1. HfPt₆Ag intermetallic [Cmmm], ordered P4/mmm structure: DFT (r2SCAN) cell parameter a 5.639 Å, b-axis lattice constant 5.655 Å, cell length c 7.959 Å, D_calc 19.07 g/cm³, average nearest-neighbor distance ⟨dNN⟩ 2.802 Å
2. CoPtNi intermetallic [P3m1], (112̄0)-plane biaxial strain: +3%: DFT-PBEsol cell parameter a 2.670 Å, cell length c 6.379 Å, D_calc 13.51 g/cm³, average nearest-neighbor distance ⟨dNN⟩ 2.499 Å, shortest Ni–X distance (X in the first shell) 2.460 Å, maximum first-shell bond length around nickel 2.743 Å
3. Ge₂H₂Cl₄ [P2₁/c]: r2SCAN+rVV10 cell parameter a 7.108 Å, b-axis lattice constant 6.555 Å, cell length c 8.161 Å, D_calc 2.617 g/cm³, average nearest-neighbor distance ⟨dNN⟩ 1.835 Å, conventional-cell β 105.3 °
4. Ni3Zn2Sn [P-3m1]: DFT (r2SCAN) cell parameter a 4.161 Å, cell length c 5.155 Å, D_calc 9.141 g/cm³, average nearest-neighbor distance ⟨dNN⟩ 2.485 Å, shortest Sn–X distance (X in the first shell) 2.567 Å, maximum first-shell bond length around tin 2.577 Å
5. In₂O₃ (indium oxide) [C2/m], (001)-plane biaxial strain: -3%: DFT (r2SCAN) cell parameter a 13.29 Å, b-axis lattice constant 3.211 Å, cell length c 8.500 Å, D_calc 7.749 g/cm³, average nearest-neighbor distance ⟨dNN⟩ 2.113 Å, shortest In–X distance (X in the first shell) 2.049 Å; vs experiment: unstrained In2O3 (cubic, Ia-3): density = 7.18 g/cm³ (298 K)
6. In₆AlP₃As₄ [R3m], at 2 GPa: DFT (r2SCAN) cell parameter a 3.864 Å, cell length c 67.57 Å, D_calc 6.321 g/cm³, average nearest-neighbor distance ⟨dNN⟩ 2.724 Å, shortest As–X distance (X in the first shell) 2.781 Å, maximum first-shell bond length around arsenic 2.823 Å
7. Sc2InGaN4 [Ima2], at 7.5 GPa: hybrid DFT (HSE06) cell parameter a 6.658 Å, b-axis lattice constant 6.685 Å, cell length c 9.566 Å, D_calc 5.156 g/cm³, average nearest-neighbor distance ⟨dNN⟩ 2.005 Å, shortest Ga–X distance (X in the first shell) 1.950 Å
8. Ca₃V₂O₈ (calcium vanadium oxide) [C2/m]: hybrid DFT (HSE06) cell parameter a 9.976 Å, b-axis lattice constant 5.523 Å, cell length c 6.791 Å, D_calc 3.402 g/cm³, average nearest-neighbor distance ⟨dNN⟩ 1.834 Å, conventional-cell β 114.0 °; vs experiment: Ca3V2O8 (II, trigonal, R3c): density = 3.172 g/cm³
9. GdY2Ag3In3 [Amm2], -0.5% biaxial strain in the (001) plane: DFT-PBEsol cell parameter a 3.988 Å, b-axis lattice constant 13.20 Å, cell length c 7.685 Å, D_calc 8.236 g/cm³, average nearest-neighbor distance ⟨dNN⟩ 2.903 Å, shortest In–X distance (X in the first shell) 2.811 Å
10. KNaTa₂O₆ (potassium sodium tantalum oxide) [Amm2]: DFT-PBEsol cell parameter a 7.937 Å, b-axis lattice constant 5.614 Å, cell length c 5.614 Å, D_calc 6.903 g/cm³, average nearest-neighbor distance ⟨dNN⟩ 2.140 Å, shortest K–X distance (X in the first shell) 2.803 Å
11. Na2CN2 [C2/m], -1% biaxial strain in the (001) plane: hybrid DFT (HSE06) cell parameter a 4.968 Å, b-axis lattice constant 4.938 Å, cell length c 5.681 Å, D_calc 2.204 g/cm³, average nearest-neighbor distance ⟨dNN⟩ 1.704 Å, shortest N–X distance (X in the first shell) 1.231 Å
12. AgCuHgSnTe₄ [I4̄]: DFT (r2SCAN) cell parameter a 6.403 Å, cell length c 12.50 Å, D_calc 6.487 g/cm³, average nearest-neighbor distance ⟨dNN⟩ 2.662 Å
13. MoAs2 [C2/m]: DFT (r2SCAN) cell parameter a 9.072 Å, b-axis lattice constant 3.327 Å, cell length c 7.744 Å, D_calc 8.014 g/cm³, average nearest-neighbor distance ⟨dNN⟩ 2.545 Å, conventional-cell β 119.4 °; vs experiment: a = 9.07, b = 3.3, c = 7.73 Å (powder, X-ray diffraction, on the paper's own axes)
14. ScIn3N4 [Pm-3m]: DFT (r2SCAN) cell parameter a 4.630 Å, D_calc 7.450 g/cm³, average nearest-neighbor distance ⟨dNN⟩ 2.315 Å
15. TiNiGa intermetallic [P6̄2m]: DFT (r2SCAN) cell parameter a 6.702 Å, cell length c 3.157 Å, D_calc 7.151 g/cm³, average nearest-neighbor distance ⟨dNN⟩ 2.482 Å; vs experiment: a = 6.798, c = 3.167 Å (diffraction)
16. Nb₃Co₈Pt intermetallic [P3m1], at 6 GPa: DFT (r2SCAN) cell parameter a 4.709 Å, cell length c 7.738 Å, D_calc 10.56 g/cm³, average nearest-neighbor distance ⟨dNN⟩ 2.462 Å, shortest Pt–X distance (X in the first shell) 2.738 Å, maximum first-shell bond length around platinum 2.860 Å